Simulation summary

r²SCAN predicts that an YCu₂ScS₄(100) slab (No. 11) has a specific surface energy of 0.59 J/m^2.
r²SCAN+U predicts that La₂WO₆ (No. 14) has a mean atomic volume of 13.7 A^3/atom. Measurements on La2WO6 (Pmn21) find a volume of 15.04 Å³/atom (298 K, diffraction).
r²SCAN predicts that KCuHfSe₃ (No. 11) has a modulus of elasticity in shear of 18 GPa and a modulus of elasticity of 46 GPa.
r²SCAN gives the (310) surface of Nb3Ag (Pm-3n) a specific surface energy of 2.25 J/m^2.